Computed values

- ZrNiSi2 (space group Pmn21), +1.5% uniaxial strain along [001]: DFT (PBE) density of states within about 0.2 eV of the Fermi level 0.316 states/eV per atom, energy relative to the unstrained cell 1.750 meV/atom, uniaxial stress, positive in tension 2.374 GPa
- ZrSi5C6 (space group P3m1): HSE06@PBE calculated band gap 1.44 eV
- InS (space group P63/mmc), started as wurtzite: LDA (VWN) density of states at the Fermi level 0.550 states/eV per atom, mean Fermi velocity 5.399 10⁵ m/s
- TiWAl2 (space group P3m1): DFT (PBEsol) calculated band gap 0.00 eV
- In4S3Se3 (space group R32), -3.6% equibiaxial strain in (10-10), other strain components zero: r2SCANh (remark: doubtful: the step to a band edge, which was taken from another method's bands, may not hold here) calculated smallest direct gap 0.957 eV
- beta-Sn3N4: HSE03 calculated band gap 1.19 eV; vs experiment: Sn3N4 (γ, spinel, Fd-3m): band gap 1.55 eV
- full-Heusler NbFe2Al (space group Fm-3m), (001)-plane biaxial strain: +1.5%: DFT (PBEsol) volume 12.8 Å³/atom
- Sr3Fe2O5Br2 (space group I4/mmm): r2SCAN+rVV10 (remark: not the ground state) volume 16.5 Å³/atom; vs experiment: volume 16.56 Å³/atom (diffraction)
- Mn2PBr (space group P3m1), on the lattice of Mn2PI: DFT (PBE) net magnetic moment 1.99 μB/atom
- Li8SrMgB4O12 (space group P2/m): DFT (PBEsol) hole mass (harmonic mean over directions) 5.425 m_e
- BaHfAl4 (space group F-43m), (111)-plane biaxial strain: -1%: DFT (PBEsol) density of states within about 0.2 eV of the Fermi level 0.724 states/eV per atom
- Al2NP (space group P3m1): HSEsol calculated band gap 0.25 eV
- NbWSi4 (space group C2/m), -3% biaxial strain in the (001) plane, other dimensions held: r2SCAN meta-GGA density of states within about 0.2 eV of the Fermi level 0.243 states/eV per atom, energy relative to the unstrained cell 44.69 meV/atom, mean in-plane stress, positive in tension -18.05 GPa
- Zr2TiSe6 (space group P-3m1): r2SCAN meta-GGA (remark: doubtful: it includes the strain energy of another functional's geometry) formation energy -1.46 eV/atom
- CaAu2In (space group Fm-3m), with the lattice vectors of YAu2In: DFT (PBE) mean distance to the nearest neighbour 3.032 Å, mean distance from the Ca site to its 8 nearest neighbours 3.032 Å
- In3Ag5O4 (space group C2/m): DFT (PBEsol) volume 18.4 Å³/atom
- CoCu2Al (space group R-3m): EAM (force field) bulk modulus 85 GPa
- Hg4Zn4S7Se (space group P3m1): DFT (PBE) volume 23.8 Å³/atom
- RbLiTaNbO6 (space group R3), with the lattice vectors of KLiTaNbO6: DFT-LDA (remark: doubtful) hole mass (harmonic mean over directions) 2.064 m_e
- GeSiO4 (space group C2), -0.8% biaxial strain in the (001) plane: DFT-LDA volume 14.7 Å³/atom
- TaS2, free-standing 2D crystal: DFT (PBE) mean distance to the nearest neighbour 2.481 Å, height between the outermost atoms 3.064 Å, lattice constant a 3.379 Å, mean distance from the S site to its 3 nearest neighbours 2.481 Å
- GeSnSSe3, free-standing 2D crystal: DFT (PBEsol) (remark: doubtful) ionization energy 5.69 eV
- Mg4S3Te (space group P3m1): DFT (PBEsol) elastic Debye temperature 276.1 K
- alpha-Si3N4, +1% equibiaxial strain in (0001), other strain components zero: HSE06@PBE calculated smallest direct gap 6.008 eV; vs experiment: unstrained Si3N4 (P31c): optical gap 5.6 eV (powder, diffuse reflectance edge)